Computed values

## ordered Sn0.5Ge0.5Pb2 in P3m1
PET-OMAD-S (machine-learned potential) results
volume: 36.8 Å³/atom

## Nb5W3 in P4/mmm
DFT (PBEsol) results
volume: 16.7 Å³/atom

## HfTaTi2N4 in Pmm2
PET-MAD-S 1.6 (machine-learned potential) results
volume: 10.2 Å³/atom

## Ga2Al2BP5 in R3m, +0.5% biaxial strain in the (10-10) plane
DFT (PBEsol) results
volume: 18.7 Å³/atom

## LiTaRuSi in F-43m
DFT-LDA results
volume: 13.1 Å³/atom

## NbZrTi2N4 in Pmm2
r2SCAN meta-GGA results
volume: 10.4 Å³/atom

## 4H-ZnS, under biaxial strain of +3.6% in the (0001) plane
PET-OMat-S (machine-learned potential) results
volume: 21.3 Å³/atom
experimental value: unstrained ZnS (4-layer polytype, P63mc): volume = 19.81 Å³/atom (diffraction)

## LiO in C2/m
r2SCAN meta-GGA results
volume: 8.7 Å³/atom
experimental value: LiO (P63/mmc): volume = 8.37 Å³/atom (diffraction)

## Ta3Sb in Pm-3m
r2SCAN meta-GGA results
volume: 18.4 Å³/atom
experimental value: Ta3Sb (Pm-3n): volume = 18.24 Å³/atom (diffraction)

## V2SnWS8 in Pmm2
rVV10 results
volume: 19.5 Å³/atom

## BaMn2Bi2 in I4/mmm, under an applied pressure of 0.5 GPa
DFT (PBEsol) results
volume: 26.9 Å³/atom

## PtS in P4_2/mmc, [100] axis strained uniaxially by +2%
GFN1-xTB (tight binding) results
volume: 18.8 Å³/atom
experimental value: unstrained PtS (P42/mmc): volume = 18.36 Å³/atom (diffraction)

## MoN2 in P-6m2
PET-OMat-S+D3(BJ) (machine-learned potential) results
volume: 9.4 Å³/atom

## TaIr in I4_1/amd
HISS results
volume: 15.7 Å³/atom
experimental value: TaIr (Pmma): volume = 15.47 Å³/atom (diffraction)

## ZnInGaTe4 in I-4
r2SCAN meta-GGA results
volume: 32.4 Å³/atom

## Cu2InScO4 in C2/m
PET-OMAD-S (machine-learned potential) results
volume: 13.1 Å³/atom

## Lu2YAlO6 in R-3
DFT (PBEsol) results
volume: 12.2 Å³/atom

## Ba2IrO4 in I4/mmm, -1% uniaxial strain along [110]
r2SCAN meta-GGA results
volume: 15.3 Å³/atom

## CaTlSbBr2Cl4 in C2, [001] axis strained uniaxially by +1.5%
MACE-MPA-0 (machine-learned potential) results
volume: 36.9 Å³/atom

## SnGe4Si in P3m1
r2SCAN meta-GGA results
volume: 24.2 Å³/atom

## PtCdF6 in R-3
PET-OMat-S+D3(BJ) (machine-learned potential) results
volume: 14.1 Å³/atom
experimental value: volume = 13.82 Å³/atom (diffraction)

## TaNb2Te6H3 in Cm
SCAN+rVV10 results
volume: 20.4 Å³/atom

## KAcPb2Se4 in I4/mmm
PET-MAD-S 1.6 (machine-learned potential) results
volume: 31.2 Å³/atom

## CaAu2GeS4 in I222
DFT-LDA results
remark: doubtful: it relaxed to a cell whose proportions differ from the given one's by over 8%
volume: 21.1 Å³/atom